DFT results

titanium orthosilicate in F-43m by HSE06 hybrid DFT -> theoretical band gap 5.93 eV
CaGeO3 perovskite in Pnma, -1.5% biaxial strain in the (100) plane by evGW0@PBEsol -> theoretical band gap 4.67 eV
SnPbS2 in Pm by CAM-B3LYP -> theoretical band gap 3.28 eV [experiment: SnPbS2 (Pnma): optical gap 1.05 eV]
calcium sulfide in R3m by sX-LDA -> theoretical band gap 3.12 eV [experiment: CaS (Fm-3m): band gap 4.43 eV (roughly, an indirect gap between Γ and X, at an unstated temperature)]